Q: What does Hartree-Fock give for double perovskite TaAlSr2O6?
A: The cell volume per atom is 11.9 Å^3/atom.

Task: estimate the PBEsol result for hafnium germanide (Hf2Ge) in I4/mcm, #140 (uniaxial strain ∥ [110]: -1%).
Answer: cell volume per atom 18.7 Å^3/atom

Q: What does r2SCAN give for Ga2B2N3Sb in R3m, #160?
A: The cell volume per atom is 11.8 Å^3/atom.

Task: estimate the Stillinger-Weber (force field) result for ordered CdS0.25Te0.75 in I-42m, #121.
Answer: cell volume per atom 31.5 Å^3/atom

Q: What does r2SCAN+D3(BJ)-ATM give for La2YC3O9F3 in Amm2?
A: The cell volume per atom is 11.8 Å^3/atom.

Task: estimate the vdW-DF result for AgSn2 intermetallic in Fm-3m, #225 (-1.6% biaxial strain parallel to (111)).
Answer: cell volume per atom 29.2 Å^3/atom

Q: What does rigid-ion Morse (force field) give for tin oxide (SnO2) in P42/nmc, #137?
A: The cell volume per atom is 11.8 Å^3/atom.
Experiment gives SnO2 (P42/mnm) a volume of 11.92 Å³/atom (diffraction).

Task: estimate the r2SCAN result for MgCd2ZnSO3 in Pm.
Answer: cell volume per atom 15.7 Å^3/atom

Task: estimate the r2SCAN result for sodium lutetium sulfide (NaLuS2) in R-3m, #166.
Answer: cell volume per atom 21.6 Å^3/atom
In experiments on NaLuS2 (R-3m), the volume is 21.69 Å³/atom (300 K, diffraction).

Task: estimate the HSE06 result for YCaSeS in R3m, #160.
Answer: cell volume per atom 23.1 Å^3/atom

Task: estimate the WC result for Ga3AlSb3N in Pmm2.
Answer: cell volume per atom 23.2 Å^3/atom

Task: estimate the r2SCAN result for ordered Mg0.4Cd0.6Te in I-4m2, #119 (uniaxial strain ∥ [100]: +0.8%).
Answer: cell volume per atom 34.7 Å^3/atom

Task: estimate the SevenNet-0 (machine-learned potential) result for vanadium iron antimonide (VFeSb) in P63/mmc, #194 (uniaxial strain ∥ [1-100]: -3%) (remark: doubtful: the cells may differ in a second way, such as a distortion that only some of them made, so their differences needn't come from the stated change).
Answer: cell volume per atom 15.5 Å^3/atom

Q: What does r2SCAN give for Ni3In in Pm-3m?
A: The cell volume per atom is 12.6 Å^3/atom.

Task: estimate the PBEsol result for Sn2CGe in P-4m2, #115.
Answer: cell volume per atom 21.6 Å^3/atom

Q: What does SevenNet-l3i5 (machine-learned potential) give for TaMo2WN2 in P4mm?
A: The cell volume per atom is 12.4 Å^3/atom.